DFT results

[PET-OMat-S (machine-learned potential)] orthorhombic PtNiGeSi (Pmc2_1), +1% biaxial (001) strain at constant perpendicular cell length: E(ε) − E(0) = 2.718 meV atom⁻¹, half-trace of the in-plane stress tensor (compression negative) = 2.907 GPa
[PBEsol] Cd2Mn2SeTe3 (Cm), +4.5% biaxial strain in the (001) plane: cell parameter a = 15.21 Å, length of lattice vector b = 4.641 Å, lattice parameter c = 7.317 Å, crystallographic density D_x = 5.280 g/cm^3, ⟨d_NN⟩ = 2.658 Å, min. Cd–1NN distance = 2.670 Å
[r²SCAN] orthorhombic tridymite (silica) (C222_1), [010] axis strained uniaxially by +1.5%: volume = 15.0 Å3/atom [measured: unstrained SiO2 (C2221): volume 15.08 Å³/atom (diffraction)]
[PBE+U] hexagonal Eu3Ni7B2 (P-6m2): largest atomic spin magnetic moment = 6.790 Bohr magnetons
[RPBE] La2ScAlO6 (P4/mmm) (remark: doubtful: it includes the strain energy of another functional's geometry): formation energy = -3.06 eV per atom
[PBE] tetragonal WSi2 (I4/mmm): N(E) within ~0.2 eV of E_F = 0.085 states/eV per atom
[PBE+D3(BJ)] Sb2Te3 (Pnma) (remark: doubtful): ε_s = 115.9 [measured: Sb2Te3 (trigonal, R-3m): static permittivity 168 (in the basal plane)]
[PBEsol] tetragonal Ag3Cl2Br (I4/mmm): Debye characteristic temperature from elastic data = 146.0 K
[MACE-MPA-0 (machine-learned potential)] tetragonal ZrGeO4 (zirconium germanate) (P-4m2): softest optical mode frequency at q = 0 (negative if unstable) = -69.06 cm^-1
[LAK] trigonal NiAu2InSn (P3m1), under 4.5 GPa pressure: volume = 20.2 Å3/atom
[MACE-MPA-0 (machine-learned potential)] trigonal Ga6Al2NAs7 (P3m1): softest optical mode frequency at q = 0 (negative if unstable) = 29.64 cm^-1
[WC] ZrN (P63/mmc), -1.5% biaxial strain in the (11-20) plane: volume = 11.5 Å3/atom [measured: unstrained ZrN (Fm-3m): volume 11.99 Å³/atom (diffraction)]